Computed values

DFT (PBEsol) run on ZnAg2SiS4 in Pc finished: computed band gap = 1.66 eV [lab value: optical gap 3.28 eV]
hybrid DFT (HSE06) run on Ga3As2Sb in P3m1 finished: computed band gap = 0.30 eV
DFT (LDA) run on Cs2SeF2Cl4 in I4/mmm, +1.5% uniaxial strain along [110] finished: computed band gap = 2.07 eV
DSH run on ordered WS1.2Se0.8 in Cm finished: computed band gap = 1.56 eV
DD-r2SCANH run on VTlBr6 in C2/m finished: computed band gap = 1.15 eV
hybrid DFT (HSE06) run on GaGe3C3N in Pm finished: computed band gap = 2.88 eV
HISS run on CuZnAu2Sc2 in I4/mmm finished: computed band gap = 0.00 eV
hybrid DFT (HSE06) run on Cu2MoTi3 in P-3m1 finished: computed band gap = 0.00 eV
r2SCANh run on LaYO3 in Imma finished: computed band gap = 5.17 eV
hybrid DFT (HSE06) run on ordered MgSn0.5Ge0.5As0.5P1.5 in P1 finished: computed band gap = 2.11 eV
DFT (PBEsol) run on ZrMoC in P31m, on the lattice of TiMoC finished: computed band gap = 0.00 eV
hybrid DFT (HSE06) run on GaZr2S4 in P2/m finished: computed band gap = 0.00 eV
HISS run on ordered Sr2Mg0.5Zn0.5AlIn2 in P1 finished: computed band gap = 0.00 eV
hybrid DFT (HSE06) run on alpha-Mg3Sb2, +1.5% uniaxial strain along [0001] finished: computed band gap = 0.64 eV [lab value: unstrained Mg3Sb2 (α, P-3m1): band gap 0.82 eV (298 K)]
hybrid DFT (HSE06) run on MoMgSrRaO6 in F-43m finished: computed band gap = 3.56 eV
hybrid DFT (HSE06) run on RbAuC2 in P4/mmm, on the lattice of KAuC2 finished: computed band gap = 2.96 eV
hybrid DFT (HSE06) run on Mg4SeTe3 in R3m finished: computed band gap = 2.81 eV
HISS run on thortveitite-type Y2Si2O7, +2% biaxial strain in the (001) plane, other dimensions held finished: computed band gap = 7.20 eV
HLE17 run on YTaN2O in Pmc21, on the lattice of LaTaN2O finished: computed band gap = 1.54 eV [lab value: unstrained YTaN2O (alloy, Pnma): band gap 2.1 eV (diffuse reflectance)]
HSEsol run on Cd2PbSeTe2 in Cm finished: computed band gap = 1.83 eV
HISS run on Hf2ZrTiS4Se4 in C2/m finished: computed band gap = 1.25 eV
DSH run on Sr2P2O7 in C2/m finished: computed band gap = 9.28 eV
PBEsol+DMFT run on Cs2PdS2 in Immm finished: computed band gap = 1.51 eV
rSCAN run on Cs3F2Br in P-3m1, -3% biaxial strain in the (10-10) plane finished: computed band gap = 4.85 eV
HSE12s run on NiSrSi3 in Fmm2 finished: computed band gap = 0.00 eV
M05 run on CaSr2S3 in P-3m1 finished: computed band gap = 4.58 eV
hybrid DFT (HSE06) run on PbFe3 in P63/mmc finished: computed band gap = 0.00 eV
hybrid DFT (HSE06) run on SnPt3Sr2 in R-3m, on the lattice of Sr2Rh3Sn finished: computed band gap = 0.00 eV
hybrid DFT (HSE06) run on HfCo2Si2 in I4/mmm, +1.2% shear strain between [100] and [001] finished: computed band gap = 0.00 eV
DFT (r2SCAN) run on LiH3SO in C2/m finished: computed band gap = 4.83 eV
DFT (r2SCAN) run on TiSi3C4 in P-4m2, at 16 GPa finished: computed band gap = 1.26 eV
DFT (PBEsol) run on CrVO4-type VInO4, +1.5% biaxial strain in the (100) plane, other dimensions held finished: computed band gap = 3.07 eV